| compound | symmetry | system | expt. | functional | remark | result |
|---|---|---|---|---|---|---|
| CsTlIn₂I₄ | P2/m, #10 | - | - | r²SCAN | doubtful | hole mass (harmonic mean over directions) 1.202 m_e |
| AgNaCu₂Se₂ | P3̄m1, #164 | - | - | HSE06 | doubtful | computed smallest direct gap 0.643 eV |
| Li2AgAs | P63/mmc | - | - | HSE06 | - | computed band gap 0.00 eV |
| MgLa2GeO6 | R-3 | +3% uniaxial strain along [11-20] | - | PBEsol | - | static dielectric constant 27.8 |
| Zn₇S₃SeTe₃ | R3m, #160 | - | - | PET-OMat-S (machine-learned potential) | - | formation energy -0.59 eV per atom |
| Ag₄RhCu | I422, #97 | - | - | r²SCAN | - | volume 16.6 Å³ per atom |
| half-Heusler TiPdGe | - | -1.5% (110) biaxial strain | - | r²SCAN | - | density 7.387 g/cm³; mean distance to the nearest neighbour 2.536 Å; shortest distance from Pd to its first shell of neighbours 2.535 Å; longest distance from Pd to its first shell of neighbours 2.564 Å; strain normal to the (110) plane 1.292 % |
| CuAu-type copper indium ditelluride | - | - | CuInTe2 (I-42d): thermal conductivity = 4.4 W/(m K) (polycrystal, 98% dense, 300 K, absolute steady-state method); CuInTe2 (chalcopyrite, I-42d): thermal conductivity = 4.9 W/(m K) (300 K) | PBEsol | - | lowest optical phonon at the zone centre (negative if imaginary) 44.86 cm⁻¹; mean lattice thermal conductivity at 300 K 9.072 W/(m K); lattice thermal conductivity across the c axis at 300 K 9.573 W/(m K); lattice thermal conductivity along the c axis at 300 K 8.069 W/(m K); mean lattice thermal conductivity at 300 K with a single isotope of each element 9.217 W/(m K) |
| LaAgSi | I4₁md, #109 | at the lattice parameters of LaZnSi | - | LDA | - | density of states within about 0.2 eV of the Fermi level 0.815 states/eV per atom |
| BaPdHgGa | R3m, #160 | - | - | N12 | - | lowest optical phonon at the zone centre (negative if imaginary) 70.36 cm⁻¹ |
| ScBiS₃ | R3c, #161 | - | - | r2SCAN+D3(BJ)-ATM | - | mean electronic relative permittivity 9.256; long-wavelength refractive index (mean over directions) 3.042 |
| RhNiP | P4/nmm, #129 | - | - | HSE06 | doubtful: it includes the strain energy of another functional's geometry | formation energy -0.84 eV per atom |
| YRhC₂ | Amm2, #38 | uniaxial ε_[010] = +2%, ε_⊥ = 0 | - | LDA+SOC | - | density of states within about 0.2 eV of the Fermi level 0.201 states/eV per atom |
| magnesium telluride | R3̄m, #166 | under uniaxial strain of -2% in the [112̄0] direction | - | vdW-DF | without LO-TO splitting | highest zone-center phonon frequency 248 cm⁻¹ |
| Bi₄Sb₂S₃ | P3̄m1, #164 | - | - | rVV10 | without LO-TO splitting | highest zone-center phonon frequency 207 cm⁻¹ |
| MgAuAgIn | F4̄3m, #216 | - | - | HSE06 | - | bulk modulus 84 GPa |